Simulation summary

According to PBE+D3(BJ), a sheet of Zn2PI (R3m) (3 layers) (remark: doubtful) has an ionization potential of 4.0 eV.

According to PBE, the (11-20) face of rhombohedral Mg2SSe (No. 160) (d_slab = 18.2 Å) has an ionization potential of 6.4 eV.

At the r²SCAN level, the (010) surface of InGa4AlN6 (Cm) (9.8 Å film) shows an ionization potential of 6.2 eV.

According to PBE, the (010) face of monoclinic Ag4GeCS6 (No. 8) (d_slab = 5.9 Å) has an ionization potential of 5.4 eV.

According to LDA, a sheet of rhombohedral Sb2Se3 (R-3m) (1 layer) has an ionization potential of 5.6 eV. In experiments on Sb2Se3 (orthorhombic, Pbnm setting, Pnma), the ionisation energy is 5.13 eV ((100) face, XPS valence band edge and secondary electron cut-off).

At the PBEsol level, the (100) surface of SrCaH4 (Pmn21) (9.3 Å film) shows an ionization potential of 4.3 eV.

At the PBE level, a 2D sheet of Cu2WP2Cl2 (remark: doubtful) shows an ionization potential of 4.6 eV.

According to RPBE, the (110) face of indium arsenide InAs (d_slab = 6.6 Å) has an ionization potential of 4.8 eV. Experimentally, the (110) surface of InAs (F-43m) has an ionisation energy of 5.42 eV ((110) face).